Simulation summary

HgZn4Te5 (I-4) was studied in DFT (PBEsol), where its formation energy equals -0.35 eV per atom.
Within DFT (r2SCAN), TiMo3CN3 (P3m1) is found to have a lattice constant a of 2.880 Å, a lattice constant c of 22.46 Å, a density of 8.021 g/cm³, a mean distance to the nearest neighbour of 2.149 Å, a shortest distance from C to its first shell of neighbours of 2.144 Å and a longest distance from C to its first shell of neighbours of 2.192 Å.
Within rev-vdW-DF2, ReSSe (P6$_3$mc) (at 4 GPa) is found to have a density of states within about 0.2 eV of the Fermi level of 0.708 states/eV per atom.
Within DFT (PBEsol), ordered Hf$_{0.25}$Zr$_{0.75}$O$_2$ (P$\bar{4}$m2) (+3% biaxial strain in the (001) plane) (remark: doubtful) is found to have a hole mass (harmonic mean over directions) of 1.299 m_e.
D019 Ti$_3$Ga (+0.75% uniaxial strain along [11-20]) was studied in DFT (r2SCAN), where its volume equals 16.2 Å³ per atom. Measurements on unstrained Ti3Ga (P63/mmc) find a volume of 16.54 Å³/atom (diffraction).
Within DFT (PBEsol), La$_3$Ti$_2$N$_3$O$_4$ (I$\bar{4}$m2) is found to have an electron effective mass of 0.43 electron masses.
Within PBE+D3(BJ), MgSnO$_2$ (Imma) is found to have a volume of 16.4 Å³ per atom.
Within rVV10, BaI2 (R-3m) (remark: without LO-TO splitting) is found to have a highest zone-center phonon of 110 cm⁻¹.
In$_5$BN$_4$P$_2$ (P3m1) was studied in SevenNet-0+D3(BJ) (machine-learned potential), where its formation energy equals 0.03 eV per atom.
PbSi4C5 (R3m) (-1.2% biaxial strain in the (0001) plane) was studied in RPBE, where its calculated band gap equals 0.33 eV.
Sr2HfNbO6 (P4/mmm, no. 123) (+2.25% uniaxial strain along [110]) was studied in PET-OMAD-S (machine-learned potential), where its volume equals 13.6 Å³ per atom.
Within PBEsol+D3(BJ)-ATM, Mg$_2$TlCd (F$\bar{4}$3m) is found to have a formation energy of 0.03 eV per atom.
Within DFT (PBEsol), GeSi$_2$O$_6$ (C2) (+1% biaxial strain in the (001) plane) is found to have a longest distance from O to its first shell of neighbours of 1.743 Å and a strain normal to the (001) plane of -0.330 %.
Hf$_4$RuN$_5$ (I4/mmm) was studied in LAK (remark: doubtful: it includes the strain energy of another functional's geometry), where its formation energy equals -1.46 eV per atom.
Within DFT (PBE), CuInIr$_4$O$_8$ (F$\bar{4}$3m) (+1.2% uniaxial strain along [110]) is found to have a density of states within about 0.4 eV of the Fermi level of 0.317 states/eV per atom, an energy relative to the unstrained cell of 0.500 meV/atom and a uniaxial stress, positive in tension of 1.179 GPa.
Within EAM (force field), Ti$_2$AgAl$_5$ (P2) is found to have a lowest optical phonon at the zone centre (negative if imaginary) of 72.28 cm⁻¹.